crystal & symmetry & case & functional & remark & result & experiment \\
\hline
GeSe2 & I-42d & - & HSE06 & - & lattice parameter along the a axis 6.010 Å; c lattice constant 9.523 Å; mass per unit volume 4.452 g cm⁻³; mean NN distance 2.369 Å; shortest Se–neighbor distance in the first coordination shell 2.369 Å; distance from Se to its farthest first-shell neighbor 2.369 Å & a = 5.731, c = 9.691 Å (powder X-ray diffraction); GeSe2 (amorphous): density = 4.16 g/cm³ (293 K) \\
Y6MoO12 & R-3 & - & HSE06 & - & lattice parameter along the a axis 9.726 Å; c lattice constant 9.304 Å; mass per unit volume 5.369 g cm⁻³; mean NN distance 2.084 Å & - \\
ClCuI & No. 2 & - & r²SCAN+D3(BJ) & - & lattice parameter along the a axis 4.099 Å; lattice constant b 6.457 Å; c lattice constant 6.690 Å; mass per unit volume 4.864 g cm⁻³; mean NN distance 2.373 Å; shortest Cl–neighbor distance in the first coordination shell 2.284 Å & - \\
CoNiB & Aem2 & - & PBEsol & - & lattice parameter along the a axis 6.962 Å; lattice constant b 4.149 Å; c lattice constant 6.973 Å; mass per unit volume 8.471 g cm⁻³; mean NN distance 2.094 Å; shortest B–neighbor distance in the first coordination shell 2.074 Å & - \\
Au4Cd3Zr2 & No. 164 & - & r2SCAN & - & lattice parameter along the a axis 4.730 Å; c lattice constant 8.999 Å; mass per unit volume 12.45 g cm⁻³; mean NN distance 2.862 Å & - \\
La2Pd4Al3Si & P-4m2 & - & r2SCAN & - & lattice parameter along the a axis 4.384 Å; c lattice constant 10.08 Å; mass per unit volume 6.965 g cm⁻³; mean NN distance 2.676 Å; shortest Pd–neighbor distance in the first coordination shell 2.518 Å; distance from Pd to its farthest first-shell neighbor 2.556 Å & - \\
HfZr & P-6m2 & +3% biaxial strain in the (0001) plane & r2SCAN & - & lattice parameter along the a axis 3.315 Å; c lattice constant 5.000 Å; mass per unit volume 9.410 g cm⁻³; mean NN distance 3.149 Å; shortest Zr–neighbor distance in the first coordination shell 3.149 Å; distance from Zr to its farthest first-shell neighbor 3.315 Å & - \\
Al2C6Cl10N2S4 & No. 2 & - & r²SCAN+D3(BJ) & - & lattice parameter along the a axis 6.999 Å; lattice constant b 7.170 Å; c lattice constant 11.40 Å; mass per unit volume 2.017 g cm⁻³; mean NN distance 1.762 Å; shortest N–neighbor distance in the first coordination shell 1.339 Å & a = 7.202, b = 7.229, c = 11.284 Å (293 K, X-ray diffraction, on the paper's own axes) \\
β-Br3CsSn & - & biaxial ε∥ = +1.5%, (001) plane & HSE06 & - & lattice parameter along the a axis 8.331 Å; c lattice constant 5.857 Å; mass per unit volume 4.014 g cm⁻³; mean NN distance 3.136 Å; shortest Cs–neighbor distance in the first coordination shell 3.875 Å; distance from Cs to its farthest first-shell neighbor 4.166 Å & unstrained Br3CsSn (P4/mbm): a = 8.179, c = 5.819 Å (270 K, synchrotron X-ray powder diffraction) \\
Nb4Ni3PtSi8 & No. 121 & - & r2SCAN & - & lattice parameter along the a axis 5.063 Å; c lattice constant 17.61 Å; mass per unit volume 7.120 g cm⁻³; mean NN distance 2.456 Å & - \\
KLiO4Zn3 & No. 8 & - & HSE06 & - & lattice parameter along the a axis 11.59 Å; lattice constant b 3.333 Å; c lattice constant 8.155 Å; mass per unit volume 4.522 g cm⁻³; mean NN distance 2.037 Å; conventional-cell β 134.4 ° & - \\
Nb3V3Fe2 & Fmmm & Fmmm order with 75% unlike pairs & r2SCAN & - & lattice parameter along the a axis 6.119 Å; lattice constant b 8.497 Å; c lattice constant 8.710 Å; mass per unit volume 7.968 g cm⁻³; mean NN distance 2.618 Å & - \\
MnO8Sb2Sn & No. 65 & - & r2SCAN & not the ground state & lattice parameter along the a axis 6.580 Å; lattice constant b 6.855 Å; c lattice constant 6.319 Å; mass per unit volume 6.352 g cm⁻³; mean NN distance 2.003 Å & - \\
Ce2Pt4Sn3Zn & No. 115 & - & PBEsol & - & lattice parameter along the a axis 4.413 Å; c lattice constant 10.74 Å; mass per unit volume 11.77 g cm⁻³; mean NN distance 2.740 Å & - \\
Sr4GaSi3 & Pmm2 & +1% uniaxial strain along [001] & r2SCAN & - & lattice parameter along the a axis 4.141 Å; lattice constant b 4.779 Å; c lattice constant 11.62 Å; mass per unit volume 3.641 g cm⁻³; mean NN distance 2.906 Å; shortest Ga–neighbor distance in the first coordination shell 2.550 Å & - \\
Ag2SbSe4Sn & No. 10 & biaxial ε∥ = -1.2%, (001) plane & r2SCAN & - & lattice parameter along the a axis 6.877 Å; lattice constant b 4.006 Å; c lattice constant 7.118 Å; mass per unit volume 6.921 g cm⁻³; mean NN distance 2.834 Å; shortest Se–neighbor distance in the first coordination shell 2.819 Å & - \\
La2Pt3Sn4Zn & No. 115 & biaxial ε∥ = +1.5%, (001) plane & r2SCAN & - & lattice parameter along the a axis 4.645 Å; c lattice constant 10.68 Å; mass per unit volume 10.11 g cm⁻³; mean NN distance 2.820 Å; shortest Sn–neighbor distance in the first coordination shell 2.617 Å; distance from Sn to its farthest first-shell neighbor 2.712 Å & - \\
C18H12N4 & No. 2 & at a pressure of 1.5 GPa & r²SCAN+D3(BJ) & - & lattice parameter along the a axis 6.268 Å; lattice constant b 7.207 Å; c lattice constant 7.728 Å; mass per unit volume 1.459 g cm⁻³; mean NN distance 1.139 Å; shortest C–neighbor distance in the first coordination shell 1.080 Å & C18H12N4 (P-1): a = 6.389, b = 7.608, c = 8.311 Å (single crystal, 295 K, single-crystal X-ray diffraction, on the paper's own axes) \\
Mo3Sb2V3 & No. 155 & - & r2SCAN & - & lattice parameter along the a axis 7.073 Å; c lattice constant 8.643 Å; mass per unit volume 9.101 g cm⁻³; mean NN distance 2.564 Å & - \\
ordered In0.25Al0.75S & No. 186 & biaxial ε∥ = +3%, (0001) plane & HSE06+D3 & - & lattice parameter along the a axis 3.731 Å; c lattice constant 32.11 Å; mass per unit volume 2.779 g cm⁻³; mean NN distance 2.389 Å; shortest Al–neighbor distance in the first coordination shell 2.353 Å; distance from Al to its farthest first-shell neighbor 2.575 Å & - \\
PtO2 & Pa-3 & - & r2SCAN & - & lattice parameter along the a axis 4.933 Å; mass per unit volume 12.57 g cm⁻³; mean NN distance 2.016 Å & PtO2 (phase not stated): density = 10200 kg/m³ (298 K) \\
PtV2S6 & C2/m & at 3 GPa & r²SCAN+D3(BJ) & - & lattice parameter along the a axis 11.28 Å; lattice constant b 3.035 Å; c lattice constant 9.432 Å; mass per unit volume 5.499 g cm⁻³; mean NN distance 2.333 Å; shortest V–neighbor distance in the first coordination shell 2.342 Å & - \\
Sc4Pt2PdNi & R-3m & at 8 GPa & r2SCAN & - & lattice parameter along the a axis 4.530 Å; c lattice constant 22.18 Å; mass per unit volume 9.290 g cm⁻³; mean NN distance 2.731 Å; shortest Sc–neighbor distance in the first coordination shell 2.719 Å; distance from Sc to its farthest first-shell neighbor 3.200 Å & - \\
ε-I4Te & - & biaxial ε∥ = +2.4%, (001) plane & HSE06+D3 & - & lattice parameter along the a axis 17.77 Å; c lattice constant 11.70 Å; mass per unit volume 4.569 g cm⁻³; mean NN distance 2.849 Å; shortest Te–neighbor distance in the first coordination shell 2.749 Å; distance from Te to its farthest first-shell neighbor 2.757 Å & unstrained I4Te (orthorhombic, Pnma): density = 5.05 g/cm³ (298 K) \\
Se & No. 15 & biaxial ε∥ = -0.5%, (001) plane & r²SCAN+D3(BJ) & - & lattice parameter along the a axis 20.20 Å; lattice constant b 10.22 Å; c lattice constant 9.189 Å; mass per unit volume 4.489 g cm⁻³; mean NN distance 2.347 Å; shortest Se–neighbor distance in the first coordination shell 2.337 Å & unstrained Se (gray, hexagonal, P3121): density = 4.809 g/cm³ \\
Cl6InTl & No. 5 & biaxial ε∥ = -1.2%, (001) plane & HSE06+D3 & - & lattice parameter along the a axis 6.475 Å; lattice constant b 11.21 Å; c lattice constant 6.571 Å; mass per unit volume 3.913 g cm⁻³; mean NN distance 2.534 Å; shortest Cl–neighbor distance in the first coordination shell 2.525 Å & - \\
Hg5Pb3S8 & No. 156 & - & r2SCAN & - & lattice parameter along the a axis 4.226 Å; c lattice constant 30.32 Å; mass per unit volume 6.661 g cm⁻³; mean NN distance 2.621 Å & - \\
AuInPd4 & No. 12 & - & r2SCAN & - & lattice parameter along the a axis 8.931 Å; lattice constant b 3.950 Å; c lattice constant 5.773 Å; mass per unit volume 12.67 g cm⁻³; mean NN distance 2.816 Å; conventional-cell β 108.4 ° & - \\
MnO8V3Zn2 & No. 166 & biaxial ε∥ = +0.75%, (0001) plane & PBEsol & - & lattice parameter along the a axis 5.866 Å; c lattice constant 14.78 Å; mass per unit volume 5.276 g cm⁻³; mean NN distance 1.976 Å; shortest V–neighbor distance in the first coordination shell 1.999 Å; distance from V to its farthest first-shell neighbor 2.018 Å & - \\
CoFeSe3 & No. 36 & - & r2SCAN & - & lattice parameter along the a axis 3.501 Å; lattice constant b 18.39 Å; c lattice constant 4.899 Å; mass per unit volume 7.407 g cm⁻³; mean NN distance 2.327 Å & - \\
CdLi4N2 & No. 12 & biaxial ε∥ = +1.2%, (0001) plane & r2SCAN & - & lattice parameter along the a axis 6.302 Å; lattice constant b 3.638 Å; c lattice constant 7.145 Å; mass per unit volume 3.568 g cm⁻³; mean NN distance 2.049 Å; shortest Li–neighbor distance in the first coordination shell 2.011 Å & - \\
GdY2Ag3In3 & Amm2 & +1% biaxial strain in the (001) plane & PBEsol & - & lattice parameter along the a axis 4.049 Å; lattice constant b 13.40 Å; c lattice constant 7.591 Å; mass per unit volume 8.092 g cm⁻³; mean NN distance 2.919 Å; shortest In–neighbor distance in the first coordination shell 2.810 Å & - \\